First-principles data

Crystal & Symmetry & System & Functional & Remark & Result & experimental value \\
\hline
Fe5Co & Cmmm & - & r2SCAN meta-GGA & - & total magnetic moment per atom 2.51 μB/atom & - \\
LiFeAlH6(10-10) surface & #173 & spin polarisation off & r2SCAN meta-GGA & - & VBM depth below vacuum 3.93 eV & - \\
TiNbIr2 & #139 & - & r2SCAN meta-GGA & the magnetic order is undecided & largest atomic magnetic moment 0.32 μ_B; μ0M 0.00 T; absolute DOS spin polarization at EF 0.00 %; energy advantage of parallel spin alignment over the best alternative arrangement -2 meV per magnetic atom & - \\
Ti4As3 & I-43d & - & r2SCAN meta-GGA & - & shear modulus 77 GPa; E 196 GPa & - \\
MgZr3Fe8 & #160 & - & r2SCAN meta-GGA & - & total magnetic moment per atom 1.20 μB/atom & - \\
CdSb2O5 & #61 & - & HSE06 hybrid DFT & - & theoretical Eg 2.32 eV & - \\
Al3Si2P3 & #160 & - & diffusion Monte Carlo on cohesion (with LDA's fixed nodes) & - & E_coh (DMC) 4.14 eV atom⁻¹ & - \\
VRe2O9 & P4/ncc & (001) surface & r2SCAN+rVV10 & - & VBM depth below vacuum 6.83 eV & - \\
Li4(OH)3Br & #11 & - & HSE06 hybrid DFT & - & theoretical Eg 6.19 eV & - \\
RbAuO2 & Cmcm & - & r2SCAN meta-GGA & - & volume per atom 21.7 Å3/atom & volume = 20.89 Å³/atom (diffraction) \\
NbCrGe(10-11) surface & #189 & - & r2SCAN meta-GGA & - & surface formation energy 2.09 J/m² & - \\
BaPtH6 & #166 & - & r2SCAN meta-GGA & - & H2 release energy 0.47 eV per molecule; first-step weight loss due to H2 release 0.60 % & - \\
Sb2(SO3)2(SO4) & #15 & (1 0 0)-oriented surface & r2SCAN meta-GGA & - & surface formation energy 0.17 J/m² & - \\
LiCaP(0 0 1) surface & #62 & - & r2SCAN meta-GGA & - & surface formation energy 0.93 J/m² & - \\
VTeS & #12 & - & r2SCAN+rVV10 & the magnetic order is undecided & total magnetic moment per atom 0.00 μB/atom & - \\
CeMgGa & #189 & - & r2SCAN meta-GGA & - & volume per atom 24.8 Å3/atom & volume = 24.79 Å³/atom (diffraction) \\
Sn3Se4 & #55 & - & the RPA on formation and cohesion (on r2SCAN's orbitals) & - & RPA cohesive energy 3.20 eV atom⁻¹ & - \\
ScMn2B & #63 & - & r2SCAN meta-GGA & - & formation energy -0.28 eV atom⁻¹ & - \\
Ca5Al2Bi6(1 2 0) surface & #55 & - & r2SCAN meta-GGA & - & work function φ 3.74 eV & - \\
NaSrAs3O9 & P-1 & - & HSE06 hybrid DFT & - & theoretical smallest direct gap 5.23 eV & - \\
La4Al3O10 & I4/mmm & - & r2SCAN meta-GGA & - & incompressibility 195 GPa & - \\
Hf2TiN3 & #139 & - & r2SCAN meta-GGA & - & formation energy -1.90 eV atom⁻¹ & - \\
AlGeP & #156 & - & r2SCAN meta-GGA & - & density ρ 3.38 g/cm³; signed distance to the hull of all other phases (positive above) 63 meV atom⁻¹; cohesive energy per atom 4.05 eV atom⁻¹ & - \\
TiAg3 & #129 & - & r2SCAN meta-GGA & - & density ρ 8.96 g/cm³; signed distance to the hull of all other phases (positive above) 2 meV atom⁻¹; cohesive energy per atom 3.35 eV atom⁻¹; DOS(EF) 0.32 per eV per atom & - \\
Ag3SbTe3 & #62 & - & HSE06 hybrid DFT & - & theoretical smallest direct gap 1.36 eV & - \\
melilite Sr2CoGe2O7 & - & - & HSE06 hybrid DFT & - & theoretical Eg 3.39 eV & - \\
ErCoB(0 0 1) surface & #129 & spin polarisation off & r2SCAN meta-GGA & - & work function φ 3.39 eV & - \\
murdochite-type Ni6MnO8 & #225 & start: r²SCAN & G0W0 from r2SCAN & - & Eg (G0W0/r2SCAN) 2.80 eV; spin-conserving Eg^dir (G0W0/r²SCAN) 2.87 eV; CBM spin splitting (G0W0, r²SCAN starting point) 0.47 eV; exchange splitting of the valence band maximum from G₀W₀ on top of r²SCAN 0.04 eV & - \\
Bi4Ti3O12 & #139 & - & r2SCAN meta-GGA & - & density ρ 8.18 g/cm³; signed distance to the hull of all other phases (positive above) 58 meV atom⁻¹; cohesive energy per atom 5.25 eV atom⁻¹ & density = 7.96 g/cm³ (tetragonal) \\
Na3Nd5Se8 & #166 & - & r2SCAN meta-GGA & - & incompressibility 52 GPa & - \\
MnAl5(01-12) surface & #167 & - & r2SCAN meta-GGA & - & work function φ 4.19 eV & - \\
HfMnSi & #62 & - & r2SCAN meta-GGA & - & shear modulus 105 GPa; E 251 GPa & - \\